{"compound": "Ir3Rh", "space_group": "Pm-3m", "method": "PET-OMAD-S (machine-learned potential)", "bulk modulus [GPa]": 367}
{"compound": "RuIrNiAl3", "space_group": "P4mm", "method": "DFT (PBEsol)", "lattice constant a [Å]": 2.976, "lattice constant c [Å]": 8.660, "density [g/cm³]": 9.372, "mean distance to the nearest neighbour [Å]": 2.530}
{"compound": "ScGaAl2N4", "space_group": "P4mm", "method": "PW91", "hole mass (harmonic mean over directions) [m_e]": 0.323}
{"compound": "3C-SiC", "space_group": "F-43m", "system": "-1% uniaxial strain along [001]", "method": "DFT (PBEsol)", "lowest optical phonon at the zone centre (negative if imaginary) [cm⁻¹]": 790.4}
{"compound": "Sc4Bi3Sb", "space_group": "Pm-3m", "method": "PET-OMAD-S (machine-learned potential)", "shear modulus (Hill average) [GPa]": 35.65, "Young's modulus (Hill average) [GPa]": 90.03, "highest zone-centre vibration of the computed cell [cm⁻¹]": 201.5, "energy of mixing from ScSb and ScBi in the Fm-3m structure [meV/atom]": 2.028, "Poisson's ratio (Hill average)": 0.263, "longitudinal speed of sound in a polycrystal [km/s]": 3.841}
{"compound": "WAs", "space_group": "I41md", "system": "at the lattice parameters of NbAs", "method": "MS2", "density of states within about 0.2 eV of the Fermi level [states/eV per atom]": 0.702, "mean Fermi velocity [10⁵ m/s]": 3.804}
{"compound": "AuGa2", "space_group": "Fm-3m", "method": "r2SCAN meta-GGA", "formation energy [eV/atom]": -0.2}
{"compound": "rock-salt SrO", "method": "DFT (PBEsol)", "Poisson's ratio (Hill average)": 0.238, "longitudinal speed of sound in a polycrystal [km/s]": 5.834, "transverse speed of sound in a polycrystal [km/s]": 3.420, "elastic Debye temperature [K]": 439.7, "experimental value": "Poisson's ratio 0.235 (isotropic average of measured elastic constants), longitudinal speed of sound 5.817 km/s (rock salt, single crystal, 298 K, Hill average from single-crystal constants, ultrasonic pulse), transverse speed of sound 3.423 km/s (rock salt, single crystal, 298 K, Hill average from single-crystal constants, ultrasonic pulse), Debye temperature 446 K (rock salt, calorimetric, from very high temperature heat capacity)"}
{"compound": "ordered Ta0.75Nb0.25RuSb", "space_group": "P-43m", "method": "WC", "remark": "doubtful: it includes the strain energy of another functional's geometry", "energy of mixing from TaRuSb and NbRuSb in the F-43m structure [meV/atom]": -1.087}
{"compound": "wurtzite GeC", "space_group": "P63mc", "system": "+1% isotropic strain within the (0001) plane", "method": "GW (G₀W₀@PBE)", "theoretical band gap [eV]": 3.0}
{"compound": "rhombohedral GeTe", "system": "+1.6% isotropic strain within the (0001) plane", "method": "r2SCAN meta-GGA", "electron effective mass [m_e]": 0.21}
{"compound": "cubic LaH2", "system": "-1.5% equibiaxial strain in (001), other strain components zero", "method": "r2SCAN meta-GGA", "density of states within about 0.2 eV of the Fermi level [states/eV per atom]": 0.297, "mean Fermi velocity [10⁵ m/s]": 5.429, "Drude plasma energy (mean over directions) [eV]": 4.053, "Drude plasma energy (in the basal plane) [eV]": 4.081, "Drude plasma energy (along c) [eV]": 3.994, "resistivity times mean free path, ρλ (mean over directions) [10⁻¹⁶ Ω m²]": 16.94, "experimental value": "LaH2 (Fm-3m): plasma energy 3.88 eV (film, ellipsometry)"}
{"compound": "MoVC2", "space_group": "P-3m1", "method": "revPBE", "volume [Å³/atom]": 10}
{"compound": "K2O6BrCl", "space_group": "R3m", "method": "DFT-LDA", "formation energy [eV/atom]": -0.9}
{"compound": "zinc-blende CdTe", "method": "PBE0", "theoretical smallest direct gap [eV]": 2.083, "experimental value": "band gap 1.44 eV (β, 300 K)"}
{"compound": "bcc Sn", "space_group": "Im-3m", "method": "PET-OMat-S (machine-learned potential)", "energy relative to the diamond structure [meV/atom]": 62.75}